Computed values

Ta2WAl (P4/mmm) was studied in hybrid DFT (HSE06), where its bulk modulus K equals 212 GPa.
Within MACE-MPA-0 (machine-learned potential), Mg1 Pb2 Se4 Sn1 (C2/m) is found to have a bulk modulus K of 47 GPa.
Al1 Cu2 Nb1 (P4/mmm) was studied in MACE-MPA-0 (machine-learned potential), where its bulk modulus K equals 144 GPa.
Ba1 O2 Sr1 (P-6m2) (3 + 3 superlattice) was studied in DFT (r2SCAN), where its bulk modulus K equals 82 GPa.
ScInN2 (P-421m) (2 + 2 superlattice) was studied in PET-OMat-S (machine-learned potential), where its bulk modulus K equals 115 GPa.
C4 Cu2 K1 Rb1 (P-4m2) (1 + 1 superlattice) was studied in PET-OMat-S (machine-learned potential), where its bulk modulus K equals 34 GPa.
Pd4CoNi (P4/nmm) was studied in PET-OMat-S (machine-learned potential), where its bulk modulus K equals 162 GPa.
Within DFT (r2SCAN), BaSi2 (P6/mmm) (remark: doubtful: differences from other cells or methods may come from unequal k-meshes, smearings or other settings) is found to have a bulk modulus K of 55 GPa. In the lab, BaSi2 (Pnma) shows a bulk modulus of 27.9 GPa.
Ag2CuNi (Cmmm) (1 + 1 superlattice) was studied in PET-OMat-S (machine-learned potential), where its bulk modulus K equals 121 GPa.
Hf1 Mo2 N4 Ti1 V4 (Pmm2) (1 + 1 superlattice) was studied in PET-OMAD-S (machine-learned potential), where its bulk modulus K equals 176 GPa.
Within MACE-MPA-0 (machine-learned potential), Ce1 Cu2 La1 Si2 (P-3m1) (1 + 1 superlattice) is found to have a bulk modulus K of 69 GPa.
B4 magnesium oxide was studied in DFT (PBEsol), where its bulk modulus K equals 112 GPa. When MgO (NaCl-type cubic, Fm-3m) is measured, the bulk modulus is 160 GPa (powder, 300 K, synchrotron XRD in diamond-anvil cell).